Q: What does phonons alone in r²SCAN, at 300 K give for YScNi (P21/m)?
A: The electron λ_mfp (300 K, r2SCAN) is 1.7 nm.

Task: estimate the r2SCAN result for the (001) surface plane of SnYZr (I4/mmm).
Answer: surface energy per unit area 0.80 J/m2

Task: estimate the HSE06 with spin-orbit coupling where it matters, at 300 K result for Al₂P₄SnZn (I4̄2m).
Answer: m*_DOS,e (HSE06) 0.56 m_0

Task: estimate the r2SCAN result for As₄Be₂GeSn (I4̄).
Answer: volume per atom 21.0 Å^3/atom

Q: What does r2SCAN give for the (111) surface of Th5Rh2 (C2/c)?
A: The surface energy per unit area is 1.28 J/m2.

Task: estimate the linear response in r²SCAN result for BaIn₃Pd₂ (P6/mmm) (spin-orbit: if heavy).
Answer: EPC constant λ 0.83

Q: What does r2SCAN give for the (112̄0) surface plane of AlB₆O₁₈Sr₆Y (R3̄)?
A: The surface energy per unit area is 1.06 J/m2.

Task: estimate the r2SCAN result for Ba3MgNb2O9 (P-3m1).
Answer: electronic dielectric constant 4.49, frequency of the softest optical mode at the Brillouin-zone center 99 cm⁻¹ and frequency of the highest optical mode at the Γ point (LO–TO splitting included) 789 cm⁻¹

Q: What does Boltzmann equation in r²SCAN give for kyanite (Al₂O₅Si)?
A: The r2SCAN BTE coherent share of κ_lat at 300 K is 3.57 %, the κL anisotropy (max/min) at 300 K from the r²SCAN phonon BTE is 1.24, the κ_lat along the lowest-conductivity axis (T = 300 K, BTE, r²SCAN) is 21.49 W/m·K, the mean ratio of phonon line width to phonon frequency at 300 K (DFT-BTE, r2SCAN) is 0.77 %, the BTE-calculated mean phonon thermal conductivity κph at 300 K using the r²SCAN functional is 23.46 W/m·K and the average lattice thermal conductivity at 300 K for a grain size of 20 nm (r2SCAN) is 6.74 W/m·K.
In experiments on Al2O5Si (P-1), the thermal conductivity is 14.2 W/(m K) (kyanite, polycrystal, 298 K).

Q: What does r²SCAN+rVV10 give for AgCl₆Rb₂Tb (Fm3̄m)?
A: The theoretical density is 3.66 g/cm³ and the decomposition energy ΔEd (compound minus competing phases) is 35 meV/atom.

Q: What does r2SCAN give for Co₃Sc₂Si₅ (Ibam)?
A: The volume per atom is 13.6 Å^3/atom.

Task: estimate the r²SCAN+U result for O₆ScV₂ (Cm).
Answer: Λ50 (r2SCAN+U phonon BTE, 300 K) 7.1 nm, Γ_4ph/Γ_total of heat-carrying phonons at 300 K (r2SCAN+U, BTE) 12.0 % and enhancement of lattice thermal conductivity by isotopic purification at 300 K (r2SCAN+U) 0.17 %

Q: What does r²SCAN+rVV10 give for FNZr (P2₁/c)?
A: The total magnetic moment per atom is 0.00 μ_B/atom.

Q: What does r2SCAN give for the (101̄4) surface plane of InNaS₂ (R3̄m)?
A: The ionisation energy is 5.62 eV.

Q: What does Meep, on r²SCAN give for N₃YZr₂ (I4/mmm)?
A: The wire-grid ER (365 nm) is 5.3 dB and the TM transmittance of the wire grid at 365 nm is 76 %.

Q: What does r2SCAN give for As₂CoHfY (P6₃mc)?
A: The lattice thermal conductivity along the a axis at 300 K from the Boltzmann transport equation with r2SCAN is 9.16 W/m·K, the b-axis lattice thermal conductivity at 300 K from the Boltzmann transport equation with r2SCAN is 9.16 W/m·K, the r2SCAN BTE lattice thermal conductivity along c at 300 K is 5.90 W/m·K, the phonon mean free path at 50% cumulative lattice thermal conductivity at 300 K (BTE, r2SCAN) is 31.8 nm, the lattice contribution to the thermal conductivity at 300 K (directional average, single isotope per element, r2SCAN + BTE) is 8.11 W/m·K and the 4ph scattering rate Γ_4ph normalised by the total rate for heat-carrying modes at 300 K (BTE with r2SCAN force constants) is 3.1 %.

Q: What does AMSET without the carriers' screening of phonons (r²SCAN's bands fitted to HSE06's, with spin-orbit coupling) give for BeCdSe₂ (I4̄2d)?
A: The p-type carrier mobility at 600 K computed with AMSET is 12 cm²/(V s), the (S²σ)_max for hole doping (AMSET, T = 600 K) is 9.3 μW/(cm K²), the thermoelectric power from AMSET for 10¹⁹ holes/cm³ at 600 K is 408 uV/K, the peak p-type ZT at 600 K with an assumed lattice thermal conductivity is 0.39, the AMSET hole mobility along the second-best axis at 600 K is 12 cm²/(V s) and the hole POP scattering rate at 600 K (undoped crystal) is 184.9 per ps.

Q: What does linear response in r²SCAN give for DyRu₂Si₂ (I4/mmm)?
A: The EPC constant λ is 0.30.

Q: What does r2SCAN give for SnTe₃Y₄ (Cmmm)?
A: The second-largest principal plasma energy ħω_p as a fraction of the largest is 0.99, the solar absorptance αs (flat surface) is 59 %, the visible light transmittance of a film 10 nm thick is 46 %, the plasmonic quality factor −ε1/ε2 at 300 nm is 0.00, the optical reflectivity at a wavelength of 300 nm is 32 % and the reflectance difference between polarizations at 300 nm is 2 points.

Task: estimate the r2SCAN result for Li₂O₄Te (P4₁22).
Answer: bulk modulus K 75 GPa

Task: estimate the Boltzmann equation in r²SCAN+rVV10 result for MgZnS2 (Pna21) (temperature: 300).
Answer: average κ_lat (r2SCAN+vdW, 300 K) 12.6 W/m·K, κ_lat along the lowest-conductivity axis (T = 300 K, BTE, r²SCAN) 11.71 W/m·K, κL anisotropy (max/min) at 300 K from the r²SCAN phonon BTE 1.17, mean ratio of phonon line width to phonon frequency at 300 K (DFT-BTE, r2SCAN) 1.10 % and r2SCAN BTE coherent share of κ_lat at 300 K 1.00 %

Q: What does Meep, on r²SCAN give for SrMg4Ni (Pmma)?
A: The polarization extinction ratio (PER) of the wire grid at 193 nm is -1.5 dB and the transmission of the wire grid at 193 nm is 13 %.

Q: What does r2SCAN give for Nb2Ru6B (Fm-3m)?
A: The spread of the SC gap Δ(k) over the FS (r2SCAN, incl. any SOC correction) is 99 %, the clean-limit λL (r2SCAN, SOC-corrected where applicable) is 47 nm, the intrinsic coherence length ξ0 (r²SCAN, SOC-corrected where applicable) is 660 nm, the λ⟨ω²⟩ (r2SCAN, with any SOC correction) is 296 meV² and the logarithmically averaged phonon energy ħω_log is 21.3 meV.

Q: What does r2SCAN give for CHf₂S MAX phase?
A: The volume per atom is 14.8 Å^3/atom.

Task: estimate the r2SCAN result for the (211) surface plane of B₂MnMo₂ (P4/mbm).
Answer: work function φ 4.39 eV

Task: estimate the derived from AMSET without the carriers' screening of phonons (r²SCAN's bands fitted to HSE06's, with spin-orbit coupling), and from the phonons' Boltzmann equation (r²SCAN+rVV10) result for AlCdSbSe (R3m).
Answer: p-type zT_max at 600 K with κ_lat extrapolated from 300 K 0.103

Q: What does PBEsol give for the (101̄0) surface plane of S₂Sc₃Se (P6₃/mmc)?
A: The work function φ is 3.24 eV.

Q: What does optB86b-vdW give for ZrPt (Cmcm)?
A: The volume per atom is 19.0 Å^3/atom.
In experiments on ZrPt (Pm-3m), the volume is 18.13 Å³/atom (diffraction).

Task: estimate the G0W0 from r²SCAN result for S₂Sb₃Te₂ (C2/m).
Answer: inelastic lifetime τ of 2 eV electrons in the G0W0 approximation 6.0 fs, inelastic mean free path of electrons at 2 eV from one-shot GW 3.6 nm, inelastic mean free path of electrons at 5 eV from one-shot GW 1.5 nm, hot-hole lifetime at 2 eV (G0W0) 13.0 fs and G0W0 hole inelastic mean free path at 2 eV 5.3 nm

Q: What does r2SCAN give for MgIr2 (P63/mmc)?
A: The total magnetic moment per atom is 0.00 μ_B/atom.

Task: estimate the r²SCAN, intrinsic part, bands filled at 300 K result for IrO2 (P42/mnm).
Answer: unconventional spin Hall conductivity (r²SCAN, spin polarisation along the spin flow) 124 ħ/e S/cm and r2SCAN SHC -110 ħ/e S/cm

Q: What does r²SCANh give for SrMo3O10 (P21/c)?
A: The volume per atom is 13.2 Å^3/atom.